DFT results

With PBEsol, we obtain for C substituting for N (next to 4 Al and 2 Sc) in Sc3Al2N5 [Immm] (20% C) a lattice constant a of 3.046 Å, a lattice constant b of 4.426 Å, a lattice constant c of 15.36 Å, a mean distance from the doped site to its 6 nearest neighbours of 2.182 Å and a change in volume per atom of 2.523 %.
With PBE, we obtain for a neutral missing oxygen atom (next to 1 Hf, 1 O and 2 Si) in orthorhombic HfTiSi₂O₈ [#65] (24-atom cell, from the pure elements) a formation energy of 4.5 eV.
With r2SCAN, we obtain for boron substituting for carbon in triclinic Si₃C [#2] (1 in 8) a density of states within about 0.4 eV of the Fermi level of 0.075 states/eV per atom.
With PBE, we obtain for cubic CaCuH₃ [#221] a density of states within about 0.4 eV of the Fermi level of 0.043 states/eV per atom.
Calculations on the (110) surface of BSb [F-43m] (5.6 Å film) with HSEsol (remark: doubtful: the run may have ended in a false, metastable or unconverged electronic or spin state) yield a calculated band gap of 0.0 eV.
Calculations on CrSi2-type TaGe₂ with CHGNet 0.3.0 (machine-learned potential) yield a volume of 16 Å³/atom. As measured, it has a volume of 15.79 Å³/atom (diffraction).
With PBE, we obtain for bromine substituting for selenium in trigonal PtSeTe [#156] (1 in 9) (remark: doubtful: it relaxed to a cell whose proportions differ from the given one's by over 8%) a density of states within about 0.4 eV of the Fermi level of 0.335 states/eV per atom.
With SCAN, we obtain for a sheet of BN [P-6m2] (1 layer) an ionization energy of 6.1 eV.
With LDA, we obtain for the (010) monoclinic ordered Ga₀.₂₅Al₀.₇₅As surface [#8] (6.0 Å film) a surface energy of 0.8 J/m2.
With PBE, we obtain for the (101) tetragonal W₂B surface [#140] (7.3 Å film) a work function of 4.3 eV.
With PET-OMat-S+D3(BJ) (machine-learned potential), we obtain for an atomically thin sheet of monoclinic Mg₂ZnCl₆ [#12] (2 layers) a cleavage energy of 0.2 J/m2.
Calculations on the (100) tetragonal SnPb₂CGe₂ surface [#119] (6.2 Å film) with PBEsol yield a surface energy of 0.3 J/m2.